Calculated properties

[rSCAN] HfZrCN [No. 156]: density of states within about 0.2 eV of the Fermi level = 0.364 states/eV per atom, mean Fermi velocity = 4.474 10⁵ m/s
[PBE+U] Eu3Sb2As2 [Fdd2]: lattice constant a = 15.13 Å, lattice constant b = 18.62 Å, lattice constant c = 6.201 Å
[MS2] rutile-type ferrous fluoride: calculated smallest direct gap = 1.551 eV
[MACE-MPA-0 (machine-learned potential)] Ge3Si3N8 [No. 6], ε_biax = +1.5% in the (001) plane: energy relative to the unstrained cell = 5.737 meV/atom, mean in-plane stress, positive in tension = 5.200 GPa
[PBE+D3(BJ)] Ga3PAs2 [No. 8], -1.2% axial strain in the [001] direction: mean electron effective mass = 0.06 electron masses
[PBEsol] Si3GeO8 [No. 5]: calculated smallest direct gap = 4.766 eV
[EAM (force field)] Fe6Co6PtNi [No. 99], ε_biax = +0.5% in the (100) plane: energy relative to the unstrained cell = 0.242 meV/atom, mean in-plane stress, positive in tension = 0.668 GPa
[PBE+D3] CdZn3S3Se [No. 160]: hole mass (harmonic mean over directions) = 0.340 m_e
[PBEsol] Sr2CdTeO6 [No. 12]: density = 6.229 g/cm³, mean distance to the nearest neighbour = 2.073 Å, lattice constant a = 9.918 Å, lattice constant b = 5.728 Å, lattice constant c = 5.841 Å, β of the conventional cell = 124.8 °
[rVV10] RhPd [No. 123], -3.6% strain along the [110] axis, no transverse cell relaxation: calculated band gap = 0.00 eV
[PBEsol] SnSi5C6 [No. 146], ε_biax = -1.6% in the (0001) plane: strain normal to the (0001) plane = 0.412 %
[r2SCAN+D3(BJ)] TaSn2ReS8 [No. 10]: density = 5.518 g/cm³, mean distance to the nearest neighbour = 2.449 Å, lattice constant a = 6.440 Å, lattice constant b = 3.462 Å, lattice constant c = 11.79 Å, β of the conventional cell = 99.78 °
[PET-OMat-S (machine-learned potential)] La3In [P63/mmc], -2.4% biaxial strain in the (10-10) plane: volume = 32.3 Å³ per atom [measured: unstrained La3In (Pm-3m): volume = 32.88 Å³/atom (diffraction)]
[PET-OMat-S (machine-learned potential)] Fe3In2 [No. 166], ε_biax = +1% in the (0001) plane: volume = 16.3 Å³ per atom
[WC] AuO2 (gold dioxide) [No. 227] (remark: doubtful): density of states within about 0.4 eV of the Fermi level = 0.911 states/eV per atom
[rigid-ion Morse (force field)] BaSrTi2O6 (BST50) [No. 225], ε_biax = -0.75% in the (111) plane: volume = 12.3 Å³ per atom